Calculated properties

Crystal  Space group  Case  Method  Remark  Theoretical smallest direct gap [eV]  experiment
rutile (TiO2)  -  ε_biax = -1.5% in the (100) plane  GFN1-xTB (tight binding)  -  1.480  unstrained TiO2 (rutile, P42/mnm): smallest direct gap 3.2 eV
MgAl2ZrO6  Imm2  -  PW91  -  3.617  -
PbSe  -  two-dimensional (2D) nanosheet, biaxially strained in plane by +2.4%  HSE06@PBE  -  1.744  -
ordered Sn0.5Si0.5O2  C2, no. 5  -  PBE  -  2.832  -
TiSiO4  P21/c  -  TASK  -  2.337  -
La2PbHfO6  R-3, no. 148  pressure: 3 GPa  PBE  -  2.501  -
BiSbIBr5  -  two-dimensional (2D) nanosheet, biaxially strained in plane by +1.5%  LDA  -  2.454  -
wurtzite CdS  -  ε_biax = +2.4% in the (0001) plane  TPSS  -  1.348  unstrained CdS (P63mc): band gap 2.42 eV
ordered Mg0.5Cd0.25Zn0.25Se  R-3m, no. 166  -  r²SCAN0  -  2.654  -
NaBaTiBiO6  F-43m, no. 216  uniaxially strained by +2% along [001], zero transverse strain  PBE  doubtful  0.564  -
SnGeBi2Te5  R3m, no. 160  -  HSE03  -  0.381  -
SnSi5Ge6  Pmm2  +1.5% uniaxial strain along [010]  GFN1-xTB (tight binding)  -  0.223  -
ordered Sn0.125Ge0.125Si0.75  P-42m, no. 111  +1.5% uniaxial deformation along [110]  HSE06@PBE  -  0.657  -
KH3F4  R-3c, no. 167  +3% uniaxial deformation along [1-100]  HSE06@PBE  -  9.569  -
Cs3Bi7Se12  Cm, no. 8  +2% uniaxial deformation along [100]  PBEsol  -  0.575  -
SnBrI  P3m1, no. 156  lattice parameters set to PbBrI values  HSE06@PBE  -  2.631  -
Zr3Si3N8  R3, no. 146  +0.5% uniaxial deformation along [0001]  LDA  -  2.326  -
Ba2ScNbO6  P4/mmm, no. 123  +1% uniaxial deformation along [110]  HSE06  -  1.841  -
Zn2CdSe3  Cmc21, no. 36  -  HSE06@PBE  -  1.964  -
Ag2HfMoF12  Cmmm, no. 65  +1% uniaxial deformation along [010]  PBE  doubtful: the gap is so narrow that the bands may be crossed or inverted  0.058  -
ordered W0.5Mo0.5O3  P21, no. 4  ε_biax = +1.6% in the (001) plane  PBE0@PBE  -  3.594  -
alpha-NaS  P-62m  -3% uniaxial strain along [1-100]  PBE+D4  -  1.474  -
3R-WS2  R3m, no. 160  ε_biax = -0.75% in the (0001) plane  HSE06@PBE  -  2.584  unstrained WS2 (3R, R3m): smallest direct gap 2.06 eV (77 K, A exciton transition energy, exciton binding not added)
ordered Rb0.5Li0.5I0.5Br0.5  R3m, no. 160  -  PBE  -  3.625  -